Simulation summary

Crystal & Space group & System & Method & Remark & Result & measured \\
\hline
Zr3S5Te & P3m1 & P = 3 GPa & r2SCAN+D3(BJ) & - & electronic DOS in a window of about ±0.2 eV centered on the Fermi energy 0.201 states/eV per atom & - \\
Zn3AsI3 & Pm & - & DFT-LDA & - & directionally averaged hole effective mass (harmonic mean) 0.281 mₑ & - \\
V3Cu2 & I4/mmm & P = 9 GPa & HISS & - & calculated band gap 0.00 eV & - \\
Cs3K2AgSb2 & R-3m & - & r2SCAN meta-GGA & - & calculated smallest direct gap 1.829 eV & - \\
tetragonal SiS2 & I-42d & +1.5% axial strain in the [110] direction & r2SCAN meta-GGA & - & lattice constant a 5.592 Å; lattice parameter c 8.618 Å; D_calc 2.273 g/cm3; avg. NN distance r_NN 2.136 Å; distance from silicon to the closest atom in its first coordination shell 2.136 Å; maximum first-shell bond length around silicon 2.137 Å & unstrained SiS2 (I-42d): a = 5.42, c = 8.718 Å (diffraction); unstrained SiS2 (orthorhombic, Ibam): density 2.04 g/cm³ \\
Cd2Pb2SSe2Te & Amm2 & - & HSE06 hybrid DFT & - & calculated band gap 1.26 eV & - \\
ScTaP & P4/nmm & - & MACE-MPA-0 (machine-learned potential) & - & Voigt–Reuss–Hill shear modulus 43.22 GPa; VRH Young's modulus 117.8 GPa; single-crystal elastic constant C11 191.5 GPa; single-crystal elastic constant C12 181.5 GPa; single-crystal elastic constant C13 79.04 GPa; single-crystal elastic constant C33 234.4 GPa & - \\
MgCu2SnTe4 & I-42m & - & DFT (PBEsol) & doubtful: the gap is so narrow that the bands may be crossed or inverted & calculated smallest direct gap 0.080 eV & - \\
Ag2CdSiTe4 & I-42m & - & BLYP & - & calculated band gap 0.25 eV & - \\
MgCdGe2P4 & I-4 & - & MS0 & doubtful & electron effective mass m* 0.26 mₑ & - \\
Ti3Sn & I4/mmm & - & SOGGA & - & volume per atom 17.3 Å3/atom & - \\
ZnTlAlS3Te & P1 & - & DFT (PBEsol) & - & formation energy -0.56 eV/atom & - \\
Ga2Se2S3 & C2/m & - & MACE-MPA-0+D3(BJ) (machine-learned potential) & - & volume per atom 22.7 Å3/atom & - \\
monoclinic Ga2Se3 & - & biaxial ε_∥ = +3%, (010) plane & PBEsol+D3 & - & volume per atom 25.1 Å3/atom & unstrained Ga2Se3 (Cc): volume 24.56 Å³/atom (diffraction) \\
V6Pd2CuAu & Amm2 & - & DFT (PBEsol) & - & electronic DOS in a window of about ±0.2 eV centered on the Fermi energy 0.849 states/eV per atom & - \\
La2AsTe & P4/mmm & - & SevenNet-0 (machine-learned potential) & - & volume per atom 31.7 Å3/atom & - \\
L12 Fe3Pt & - & biaxial ε_∥ = -1.2%, (110) plane & r2SCAN meta-GGA & - & D_calc 11.44 g/cm3; avg. NN distance r_NN 2.616 Å; distance from platinum to the closest atom in its first coordination shell 2.616 Å; maximum first-shell bond length around platinum 2.718 Å; strain along the (110) plane normal 2.662 % & - \\
CaLaAg2As2 & P-3m1 & - & PET-OMat-S (machine-learned potential) & - & lowest Γ-point phonon frequency excluding acoustic modes (imaginary reported as negative) 39.64 cm^-1 & - \\
WZr3C4 & Amm2 & - & PET-OMAD-S (machine-learned potential) & - & bulk modulus K 172 GPa & - \\
CrRh3 & Pm-3m & - & PET-OMat-S (machine-learned potential) & - & lowest Γ-point phonon frequency excluding acoustic modes (imaginary reported as negative) 149.4 cm^-1 & - \\
1T-HfSe2 & - & +1.6% axial strain in the [1-100] direction & DFT-LDA & - & lowest Γ-point phonon frequency excluding acoustic modes (imaginary reported as negative) 99.28 cm^-1 & - \\
Ti7MnGe4 & C2/m & biaxial ε_∥ = +0.8%, (001) plane & OFR2 & - & electronic DOS in a window of about ±0.4 eV centered on the Fermi energy 0.726 states/eV per atom & - \\
double perovskite MgLa2GeO6 & - & P = 5 GPa & PET-OMAD-S (machine-learned potential) & - & volume per atom 11.5 Å3/atom & - \\
Cu2NiSiO4 & P2/m & +1.6% axial strain along [001] at fixed cross-section & GW (G0W0 from HSE06) & - & calculated band gap 3.23 eV & - \\